Calculated properties

Crystal  Space group  System  Functional  Result  experimental value
alpha-Si<sub>3</sub>N<sub>4</sub>  P31c, No. 159  -1% strain applied along the [1-100] axis  DFT-PBEsol  length of lattice vector a 7.719 Å; unit cell dimension c 5.645 Å; volumetric mass density 3.178 g cm⁻³; mean nearest-neighbour (NN) spacing 1.729 Å; smallest first-neighbour distance of silicon 1.722 Å; longest Si–neighbour distance in the first coordination sphere 1.752 Å  unstrained Si3N4 (α, P31c): a = 7.75, c = 5.62 Å, density = 3.2 g/cm³ (ceramic, hot pressed)
tetragonal Cu<sub>3</sub>Se<sub>2</sub>  P4mm, No. 99  -  DFT-PBEsol  near-Fermi-level density of states (DOS, window half-width ≈ 0.2 eV) 0.478 states/eV per atom  -
rhombohedral Hf<sub>5</sub>B<sub>4</sub>N  R-3m, No. 166  -  MACE-MPA-0 (machine-learned potential)  formation energy per atom -0.72 eV atom⁻¹  -
monoclinic In<sub>3</sub>Ga<sub>3</sub>N<sub>4</sub>Sb<sub>2</sub>  Cm, No. 8  +1.5% (100) biaxial strain  DFT-PBEsol  longest In–neighbour distance in the first coordination sphere 2.229 Å; strain component in the direction normal to (100) -1.185 %  -
tetragonal SrEuTi<sub>2</sub>O<sub>6</sub>  I-42m, No. 121  -  MACE-MPA-0 (machine-learned potential)  average volume per atom 12.2 A^3/atom  -
orthorhombic Ba2SiO4  Pnma  -  DFT (r2SCAN)  average volume per atom 16.2 A^3/atom  volume = 15.84 Å³/atom (diffraction)
orthorhombic CaBr<sub>2</sub>  -  -  DFT-PBE  average volume per atom 34.0 A^3/atom  volume = 32.74 Å³/atom (diffraction)
tetragonal TiZr<sub>4</sub>O<sub>10</sub>  I4/mmm, No. 139  -  DFT-PBEsol  average volume per atom 10.5 A^3/atom  -